{"compound": "(10-11)-oriented Nb6Mn7 surface", "space_group": "R-3m", "system": "4.1 Å thick layer", "method": "BEEF-vdW", "work function [eV]": 3.9}
{"compound": "AgSbH4F2", "space_group": "I4/mmm", "method": "rSCAN", "remark": "doubtful: it includes the strain energy of another functional's geometry", "energy of mixing from AgSbF6 and AgSbH6 in the Fm-3m structure [meV/atom]": 4.160}
{"compound": "ZrIn6", "space_group": "Fm-3m", "method": "r²SCAN+SOC", "density of states within about 0.4 eV of the Fermi level [states/eV per atom]": 0.519}
{"compound": "SrPd2Ga3", "space_group": "P6/mmm", "system": "v_Ga^× defect, simulation box of 36 atoms", "method": "DFT (r2SCAN)", "density of states within about 0.4 eV of the Fermi level [states/eV per atom]": 0.475}
{"compound": "(11-20)-oriented CrMoCN surface", "space_group": "P3m1", "system": "5.6 Å thick layer", "method": "r²SCAN+rVV10", "density of states within about 0.2 eV of the Fermi level [states/eV per atom]": 0.632}
{"compound": "Zr2V3W", "space_group": "R-3m", "method": "rev-vdW-DF2", "density of states within about 0.4 eV of the Fermi level [states/eV per atom]": 1.407}
{"compound": "Hf4SiC2", "space_group": "P21/m", "system": "v_Hf^× defect (3-fold site), simulation box of 28 atoms", "method": "DFT (r2SCAN)", "mean outward shift of the defect site's first shell of neighbours [Å]": 0.120, "largest shift of a host atom [Å]": 0.158}
{"compound": "AcScTeO6", "space_group": "P312", "system": "Sc_i^× defect, simulation box of 27 atoms", "method": "DFT (r2SCAN)", "largest shift of a host atom [Å]": 0.626}
{"compound": "WRh3", "space_group": "P63/mmc", "method": "PET-OMAD-S (machine-learned potential)", "volume [Å³/atom]": 14, "measured": "volume 14.00 Å³/atom (diffraction)"}
{"compound": "Nb2MnSi2", "space_group": "P4/mbm", "system": "Al_Si defect, 1 out of 12", "method": "HSE12s", "remark": "not the ground state", "density of states within about 0.4 eV of the Fermi level [states/eV per atom]": 0.306, "spin polarisation near the Fermi level [%]": 55.60, "net spin moment of the cell [μB]": 18.46, "largest spin moment on one atom [μB]": 4.171}
{"compound": "V4Cr2Mn3", "space_group": "P-3m1", "system": "(0001) surface, 14.9 Å film", "method": "HSEsol", "work function [eV]": 4.2}
{"compound": "Ta2Sn3Se10", "space_group": "P-3m1", "system": "Li_i^× defect, 45-atom supercell, elemental reference states", "method": "r²SCAN+D3(BJ)", "formation energy [eV]": -1.6}
{"compound": "Ta4WSe10", "system": "Sb_Ta defect (site 4 of 4) in a sheet, 1 out of 8", "method": "HISS", "density of states within about 0.4 eV of the Fermi level [states/eV per atom]": 0.240}
{"compound": "YZnSbO", "space_group": "P4/nmm", "method": "MACE-MPA-0 (machine-learned potential)", "bulk modulus [GPa]": 77}
{"compound": "monoclinic WO3", "space_group": "P21/c", "system": "Ir substituting for W (site 2 of 2), 1 in 8", "method": "DFT-PBEsol", "remark": "doubtful: the moment doesn't fit the electron count, so bands are partly filled on this k-mesh", "calculated widest gap near the Fermi level [eV]": 0.442, "calculated gap between filled and empty levels [eV]": 0.000, "measured": "undoped WO3 (P21/c): band gap 2.7 eV (indirect)"}
{"compound": "InSbS2Se", "space_group": "P21/m", "method": "HSEsol", "calculated smallest direct gap [eV]": 2.082}